Calculated properties

Task: estimate the BLYP result for rhombohedral Ga₂O₃ (gallium sesquioxide) in R3̄.
Answer: theoretical Eg 2.67 eV
Experiment gives Ga2O3 (beta, monoclinic, C2/m) a band gap of 4.6 eV (powder, 300 K, diffuse reflectance).

Task: estimate the DFT (LDA) result for B-ditantalum pentoxide.
Answer: theoretical Eg 3.06 eV
As measured, Ta2O5 (phase not stated) has a band gap of 3.9 eV.

Task: estimate the DFT-r2SCAN result for TiTaWSi6 in P2.
Answer: density of states within about 0.2 eV of the Fermi energy 0.314 states/eV per atom

Task: estimate the PET-OMat-S (machine-learned potential) result for K5CuSe3 in P-62m (remark: without LO-TO splitting).
Answer: highest phonon wavenumber at q = 0 (without LO–TO splitting) 173 cm^-1